HSE06@PBE gives SnZrSrPbO6 (space group F-43m, No. 216) (on the lattice of BaSrZrSnO6) a theoretical energy gap of 4.69 eV.

DFT-PBE gives 4H-Ge (space group P63/mmc, No. 194) (+0.75% biaxial strain in the (0001) plane) a cell length a of 4.106 Å, a length of lattice vector c of 13.30 Å, a volumetric mass density of 4.970 g/cm3, an average nearest-neighbor distance of 2.500 Å, a distance from germanium to the closest atom in its first coordination shell of 2.492 Å and a maximum distance from Ge to its first-shell neighbors of 2.518 Å. Measurements on unstrained Ge (4-layer polytype, P63/mmc) find a = 3.99, c = 13.107 Å (powder X-ray diffraction refinement). Measurements on unstrained Ge (diamond, Fd-3m) find a density of 5.32 g/cm³ (298 K).

PBE0@PBE predicts that ordered In0.25Ga0.75Te (space group P3m1, No. 156) has a theoretical energy gap of 1.33 eV.

PBE+D3(BJ) predicts that 3R-NbS2 has a (ρλ)_ab of 10.46 10⁻¹⁶ Ω m².